First-principles data

According to HSE06@PBE, the (11-20) surface of LiAlS2 (P3m1) (11.3 Å film) has a theoretical Eg of 3.50 eV.
At the PBE0@PBE level, an atomically thin sheet of HfSSe (Cm) (1 ML) shows a theoretical Eg of 2.17 eV.
According to HSE06@PBE, wurtzite CdS has a theoretical Eg of 2.11 eV. Experiment gives it a band gap of 2.44 eV (hexagonal (wurtzite), powder, UV-Vis diffuse reflectance).
According to r2SCAN, Zr3NbW2N6 (Cm) has a theoretical Eg of 0.00 eV.
According to HSE06, Ga4AlAs4Sb (Cm) has a theoretical Eg of 1.21 eV.
According to PBE, the (001) surface of HfTa2C3 (I4/mmm) (6.7 Å film) has a theoretical Eg of 0.00 eV.
According to PBEsol, a (110)-oriented RuCuAl2 surface (Cmme) (8.6 Å thick) has a theoretical Eg of 0.00 eV.
According to HSE06@PBE, a (010)-oriented monoclinic Ga2S3 surface (Cc) (9.8 Å thick) has a theoretical Eg of 2.81 eV. In the lab, bulk Ga2S3 (Cc) shows a band gap of 3.2 eV.
At the r2SCAN level, an atomically thin sheet of MoSeTe (Pmn21) (thickness of 3 layers) shows a theoretical Eg of 0.00 eV.
According to HSE06@PBE, a sheet of Bi2Sb2SeTe5 (C2/m) (1 layer) has a theoretical Eg of 1.10 eV.
According to GLLB-SC, an atomically thin sheet of SnGeSeTe (Pm) (1 ML) has a theoretical Eg of 1.44 eV.
At the PBE+D3 level, the (010) surface of monoclinic KO3Cl (P21/m) (8.4 Å film) shows a theoretical Eg of 4.64 eV. Experiment gives bulk KO3Cl (P21/m) a band gap of 8.0 eV (reflection and photoemission yield spectra).
At the HSE06 level, NaSi2N3 (Cmc21) shows a theoretical Eg of 5.76 eV.
According to PBEsol, a (11-20)-oriented Li2NbBiO6 surface (R-3) (7.8 Å thick) has a theoretical Eg of 1.01 eV.
According to PBEsol, a (100)-oriented SrCdSbF surface (P4/nmm) (6.6 Å thick) (remark: doubtful: the gap is so narrow that the bands may be crossed or inverted) has a theoretical Eg of 0.14 eV.
According to LDA, rutile-type SiO2 has a theoretical Eg of 5.54 eV. Measurements on it find an optical gap of 8.75 eV (single crystal, 290 K, optical absorption threshold).